First-principles data

Calculations on hexagonal Zr$_4$B$_2$TeSe (P$\bar{6}$m2, no. 187) with N12 yield a DOS near E$_F$ (about ±0.2 eV) of 0.512 states/eV per atom.
With DFT (PBEsol), we obtain for tetragonal Ba$_2$Sr$_2$Cu (P4/mmm, no. 123) a lowest zone-center optical phonon frequency (negative if imaginary) of 41.26 cm⁻¹, a basal-plane ρ$_e$-ph at 300 K of 56.52 μΩ-cm, a c-axis ρ$_e$-ph at 300 K of 63.49 μΩ-cm, an electron-phonon interaction constant lambda of 0.261 and a mean free path of electrons at 300 K of 6.009 nm.
With DFT (r2SCAN), we obtain for monoclinic Cu$_2$CdGeSe$_3$Te (Cm, no. 8) a ΔH$_f$ of -0.36 eV/atom.
With hybrid DFT (HSE06), we obtain for monoclinic Ga$_2$AlP$_2$As (Cm, no. 8) (under uniaxial strain of +1.6% in the [100] direction, other dimensions fixed) a calculated lowest direct bandgap of 2.116 eV.
With DFT-LDA, we obtain for Li2InGaTe4 (I-4) a ΔH$_f$ of -0.59 eV/atom.
Calculations on orthorhombic YTiNO$_2$ (I2$_1$2$_1$2$_1$, no. 24) with hybrid DFT (HSE06) yield a calculated bandgap energy of 2.51 eV.
Calculations on orthorhombic TaMoN$_2$ (Pmma, no. 51) with DFT (r2SCAN) yield an atomic volume of 10.4 Å^3/atom.
With PET-OMat-S (machine-learned potential), we obtain for tetragonal TiCo$_4$Cu$_3$ (I4/mmm, no. 139) an atomic volume of 11.7 Å^3/atom.
Calculations on monoclinic Sr$_2$BrClI$_2$ (Cm, no. 8) with hybrid DFT (HSE06) (remark: doubtful: it includes the strain energy of another functional's geometry) yield a mixing enthalpy with respect to C2/m SrBrI and C2/m SrClI of 9.087 meV per atom.
With r²SCAN+D3(BJ), we obtain for RbLiGeF6 (P312) (+3.6% shear strain between [0001] and [1-100]) a ⟨ε$_∞$⟩ of 1.866 and a n$_{avg}$ (long-wavelength limit, mean over directions) of 1.366.
Calculations on TlBiS2 (R-3m) with AM05 yield an atomic volume of 26.8 Å^3/atom. Measurements on TlBiS2 (R-3m) find a volume of 26.59 Å³/atom (295 K, diffraction).
With DFT (r2SCAN), we obtain for cubic BaSrMnTeO$_6$ (F$\bar{4}$3m, no. 216) (remark: not the ground state) a calculated bandgap energy of 0.59 eV.
Calculations on monoclinic CsKGe$_2$F$_6$ (Pm, no. 6) with PET-MAD-S 1.6 (machine-learned potential) yield a ΔH$_f$ of -2.65 eV/atom.
With PET-OMat-S (machine-learned potential), we obtain for tetragonal FeGa$_2$Te$_4$ (P$\bar{4}$2m, no. 111) (under uniaxial strain of -2.4% in the [001] direction) (remark: not the ground state) an E(ε) − E(0) of 1.227 meV per atom and a tension-positive uniaxial stress of -0.507 GPa.
With DFT (PBEsol), we obtain for rhombohedral CdZn$_4$Te$_5$ (R3m, no. 160) a hole effective mass m$_h$* harmonically averaged over directions of 0.220 mₑ, a G$_{VRH}$ of 21.28 GPa, a polycrystalline Young's modulus (Hill) of 55.61 GPa, an elastic stiffness coefficient c$_{11}$ of 79.99 GPa and an elastic stiffness coefficient c$_{12}$ of 32.78 GPa.
With vdW-DF-C09, we obtain for rock-salt ZnO (Fm$\bar{3}$m, no. 225) a calculated bandgap energy of 0.99 eV. Measurements on ZnO (wurtzite, P63mc) find a band gap of 3.2 eV.
Calculations on TiTa3C2P2 (P3m1) with HSE03+SOC yield a DOS near E$_F$ (about ±0.2 eV) of 0.225 states/eV per atom.
With HSEsol, we obtain for orthorhombic Pd$_6$CuAu$_2$Zn$_3$ (Cmmm, no. 65) (under 20 GPa) an atomic volume of 13.0 Å^3/atom.
With r²SCAN+D4, we obtain for tetragonal MgSeO$_4$ (I$\bar{4}$, no. 82) ((001) in-plane biaxial strain of +1.5%, no out-of-plane cell relaxation) a calculated bandgap energy of 4.98 eV.
With DFT (PBEsol), we obtain for monoclinic AgTaO$_3$ (C2/m, no. 12) ((010) plane strained biaxially by +0.8%) (remark: without LO-TO splitting) an ω$_{max}$(Γ) of 907 cm⁻¹.
Calculations on B19 MoRh (Pmma, no. 51) (shear strain of +3% between the [100] and [001] directions) with DFT (PBEsol) (remark: without LO-TO splitting) yield an ω$_{max}$(Γ) of 232 cm⁻¹.
Calculations on monoclinic MgZnHgO$_3$ (P2/m, no. 10) (under uniaxial strain of -1% in the [001] direction) with DFT (PBEsol) (remark: without LO-TO splitting) yield an ω$_{max}$(Γ) of 678 cm⁻¹.
With hybrid DFT (HSE06), we obtain for tetragonal TaWO$_4$ (P$\bar{4}$2$_1$m, no. 113) a DOS near E$_F$ (about ±0.4 eV) of 0.284 states/eV per atom.
With hybrid DFT (HSE06), we obtain for rhombohedral LiHgSeI (R3m, no. 160) an atomic volume of 30.8 Å^3/atom.